formula  symmetry  case  method  remark  result  lab value
face-centered cubic technetium  -  -  rVV10  -  C44 162.4 GPa; orientationally averaged unscreened plasma frequency 10.04 eV; ρ × λ (directional average) 3.603 10⁻¹⁶ Ω m²; ν_VRH 0.301; longitudinal sound speed in the polycrystalline material 6.490 km/s; transverse wave speed c_T in a polycrystalline solid 3.466 km/s  Tc (hcp, P63/mmc): Poisson's ratio 0.316 (polycrystal, 78 K), longitudinal speed of sound 6220 m/s (polycrystal, 298 K), transverse speed of sound 3270 m/s, or 3.27 km/s (polycrystal, 298 K)
tetragonal TaRuNiAl  P4mm  -  MACE-MPA-0 (machine-learned potential)  doubtful: it relaxed to a cell whose proportions differ from the given one's by over 8%  C44 86.82 GPa; ν_VRH 0.335; longitudinal sound speed in the polycrystalline material 5.322 km/s; transverse wave speed c_T in a polycrystalline solid 2.654 km/s; θ_D^el 367.2 K  -
tetragonal Pb₂SnS₃  I4/mmm  -  PBEsol  -  C44 18.94 GPa; ν_VRH 0.269; longitudinal sound speed in the polycrystalline material 3.848 km/s; transverse wave speed c_T in a polycrystalline solid 2.162 km/s; θ_D^el 245.0 K  -
trigonal PdNiSn₂  P3̄m1  -  PET-OMat-S (machine-learned potential)  -  C44 61.49 GPa; ν_VRH 0.351; longitudinal sound speed in the polycrystalline material 4.189 km/s; transverse wave speed c_T in a polycrystalline solid 2.006 km/s; θ_D^el 251.4 K  -
RhCuAl2  Fm-3m  -  LDA  -  C44 107.6 GPa; ν_VRH 0.361  -
trigonal SrGaGeH  P3m1  +2% biaxial strain in the (0001) plane  PBEsol  -  C44 40.23 GPa; strain energy E_s 6.635 meV per atom; mean biaxial stress (tension positive) 2.866 GPa; ν_VRH 0.159; longitudinal sound speed in the polycrystalline material 4.405 km/s; transverse wave speed c_T in a polycrystalline solid 2.806 km/s  -
CsCl-type ruthenium aluminide  -  -  PW91  -  C44 122.0 GPa; orientationally averaged unscreened plasma frequency 7.676 eV; ρ × λ (directional average) 5.636 10⁻¹⁶ Ω m²; ν_VRH 0.281; longitudinal sound speed in the polycrystalline material 6.651 km/s; transverse wave speed c_T in a polycrystalline solid 3.671 km/s  Poisson's ratio 0.28 (polycrystal, experimental column of Table 8)
L10 AuCu  P4/mmm  -  PET-OMAD-S (machine-learned potential)  -  C44 64.81 GPa; ν_VRH 0.379; longitudinal sound speed in the polycrystalline material 3.701 km/s; transverse wave speed c_T in a polycrystalline solid 1.633 km/s; θ_D^el 226.7 K  -
tetragonal Al₃PSb₂  I4̄m2  -  PET-OMAD-S (machine-learned potential)  -  C44 40.22 GPa; ν_VRH 0.278; estimated Vickers hardness (empirical correlation) 4.731 GPa; longitudinal sound speed in the polycrystalline material 5.180 km/s; transverse wave speed c_T in a polycrystalline solid 2.872 km/s; θ_D^el 321.9 K  -
RhAl  R-3m  -  PBEsol  -  C44 104.9 GPa; max. Γ phonon freq. (computed cell) 322.8 cm-1; ν_VRH 0.279; longitudinal sound speed in the polycrystalline material 6.627 km/s; transverse wave speed c_T in a polycrystalline solid 3.667 km/s; θ_D^el 515.6 K  -
rhombohedral CdCSe₃  R3̄c  -  SevenNet-0+D3(BJ) (machine-learned potential)  -  C44 11.46 GPa; ν_VRH 0.410; longitudinal sound speed in the polycrystalline material 3.352 km/s; transverse wave speed c_T in a polycrystalline solid 1.311 km/s; θ_D^el 155.5 K  -
Mg3Sb2  P-3m1  -  PBE  -  C44 14.11 GPa; ν_VRH 0.324; longitudinal sound speed in the polycrystalline material 4.050 km/s; transverse wave speed c_T in a polycrystalline solid 2.066 km/s; θ_D^el 231.3 K  longitudinal speed of sound 3.794 km/s (polycrystal, resonant ultrasound spectroscopy), transverse speed of sound 1.984 km/s (polycrystal, resonant ultrasound spectroscopy), Debye temperature 241 K (single crystal, calorimetric, T^3 term of low-temperature heat capacity)
hexagonal TiMoN₂  P6̄m2  -  SevenNet-l3i5 (machine-learned potential)  -  C44 48.29 GPa; ν_VRH 0.393; longitudinal sound speed in the polycrystalline material 7.407 km/s; transverse wave speed c_T in a polycrystalline solid 3.111 km/s; θ_D^el 485.1 K  -
trigonal CaSi₂Ge₂  P3̄m1  -  MACE-MPA-0 (machine-learned potential)  -  C44 34.27 GPa; ν_VRH 0.396  -
Ti2WAl5  P4/mmm  -  PET-OMAD-S (machine-learned potential)  -  C44 90.02 GPa; ν_VRH 0.268  -
L12 ScPd₃  -  -  PBEsol  -  C44 96.87 GPa; ν_VRH 0.315; longitudinal sound speed in the polycrystalline material 5.173 km/s; transverse wave speed c_T in a polycrystalline solid 2.689 km/s; θ_D^el 360.6 K  -
ThCr2Si2-type ScCo₂Si₂  -  -  PET-OMAD-S (machine-learned potential)  -  C44 98.53 GPa; ν_VRH 0.256; longitudinal sound speed in the polycrystalline material 7.242 km/s; transverse wave speed c_T in a polycrystalline solid 4.147 km/s; θ_D^el 579.9 K  -
L12 ZrAl3  Pm-3m  -  PBEsol  -  C44 79.85 GPa; ν_VRH 0.232; longitudinal sound speed in the polycrystalline material 6.947 km/s; transverse wave speed c_T in a polycrystalline solid 4.103 km/s; θ_D^el 527.5 K  ZrAl3 (I4/mmm): Poisson's ratio 0.19 (single crystal), Debye temperature 577 K (single crystal, 295 K, from elastic constants, ultrasonic velocities)
SrCd  Pm-3m  -  PBE  -  C44 19.92 GPa; orientationally averaged unscreened plasma frequency 4.786 eV; ρ × λ (directional average) 14.84 10⁻¹⁶ Ω m²; ν_VRH 0.236; longitudinal sound speed in the polycrystalline material 3.050 km/s; transverse wave speed c_T in a polycrystalline solid 1.793 km/s  -
rock-salt rubidium iodide  -  -  PBEsol  -  C44 2.79 GPa; ν_VRH 0.294; longitudinal sound speed in the polycrystalline material 2.236 km/s; transverse wave speed c_T in a polycrystalline solid 1.208 km/s; θ_D^el 110.0 K  C44 2.87 GPa (single crystal, 300 K), Poisson's ratio 0.31 (polycrystal, 298 K), longitudinal speed of sound 2.245 km/s (298 K), transverse speed of sound 1.179 km/s (NaCl structure, polycrystal, derived from elastic constants and density, VRH average), Debye temperature 103 K (from elastic constants)
CsCl-type AgCd  -  -  PBEsol  -  C44 57.50 GPa; orientationally averaged unscreened plasma frequency 9.235 eV; ρ × λ (directional average) 8.879 10⁻¹⁶ Ω m²; ν_VRH 0.404  -
tetragonal AlIn₂P₂As  I4̄m2  -  PET-OMAD-S (machine-learned potential)  -  C44 39.92 GPa; ν_VRH 0.300; estimated Vickers hardness (empirical correlation) 4.623 GPa; longitudinal sound speed in the polycrystalline material 4.906 km/s; transverse wave speed c_T in a polycrystalline solid 2.622 km/s; θ_D^el 300.4 K  -
hexagonal close-packed lutetium  -  -  PET-MAD-S 1.6 (machine-learned potential)  -  C44 20.13 GPa; ν_VRH 0.294; longitudinal sound speed in the polycrystalline material 2.584 km/s; transverse wave speed c_T in a polycrystalline solid 1.395 km/s; θ_D^el 152.5 K  C44 26.79 GPa (hcp, single crystal, 300 K, adiabatic), Poisson's ratio 0.261 (hcp), longitudinal speed of sound 2.765 km/s (293 K), transverse speed of sound 1.574 km/s (293 K), Debye temperature 185 K (0 K, from elastic constants)
Ti2In  I4/mmm  -  PBEsol  -  C44 75.56 GPa  -
Au  Fm-3m  at 6 GPa  PBE  -  C44 36.81 GPa; ν_VRH 0.433; longitudinal sound speed in the polycrystalline material 3.311 km/s; transverse wave speed c_T in a polycrystalline solid 1.138 km/s; θ_D^el 149.1 K  Au (Fm-3m) at ambient pressure: C44 41.5 GPa (single crystal), Poisson's ratio 0.44 (annealed), longitudinal speed of sound 3.24 km/s (polycrystal, 295 K), transverse speed of sound 1200 m/s, or 1.2 km/s (293 K, hard drawn), Debye temperature 165 K (compiled low-temperature limit)
tetragonal RbLiS  P4/nmm  -  PET-OMAD-S (machine-learned potential)  -  C44 13.78 GPa; ν_VRH 0.227; longitudinal sound speed in the polycrystalline material 4.056 km/s; transverse wave speed c_T in a polycrystalline solid 2.412 km/s; θ_D^el 280.1 K  -
Heusler LiNi₂Ge  Fm3̄m  -  r²SCAN  -  C44 110.5 GPa; ν_VRH 0.366  -
cubic LiAg₂Al  Fm3̄m  -  PBEsol  -  C44 63.71 GPa; ν_VRH 0.310; longitudinal sound speed in the polycrystalline material 4.474 km/s; transverse wave speed c_T in a polycrystalline solid 2.346 km/s; θ_D^el 315.7 K  -
defect chalcopyrite cadmium thiogallate  I4̄  -  PBEsol  -  C44 34.14 GPa; ν_VRH 0.267; longitudinal sound speed in the polycrystalline material 4.194 km/s; transverse wave speed c_T in a polycrystalline solid 2.366 km/s; θ_D^el 279.1 K  CdGa2S4 (phase not stated): Debye temperature 373 K (80 K, calorimetric, effective value from heat capacity at the stated temperature)
trigonal GaB₂P₃  P3m1  -  PBEsol  -  C44 77.54 GPa; ν_VRH 0.221; estimated Vickers hardness (empirical correlation) 12.77 GPa; longitudinal sound speed in the polycrystalline material 8.086 km/s; transverse wave speed c_T in a polycrystalline solid 4.841 km/s; θ_D^el 659.6 K  -
trigonal ZrWN  P3m1  on the lattice of ZrWC  PET-OMat-S (machine-learned potential)  -  C44 59.85 GPa; ν_VRH 0.319; longitudinal sound speed in the polycrystalline material 5.135 km/s; transverse wave speed c_T in a polycrystalline solid 2.646 km/s; θ_D^el 362.1 K  -
Cu3Au-type Pt₃Sn  -  -  PBEsol  -  C44 79.23 GPa; ν_VRH 0.364; longitudinal sound speed in the polycrystalline material 4.221 km/s; transverse wave speed c_T in a polycrystalline solid 1.953 km/s; θ_D^el 259.5 K  -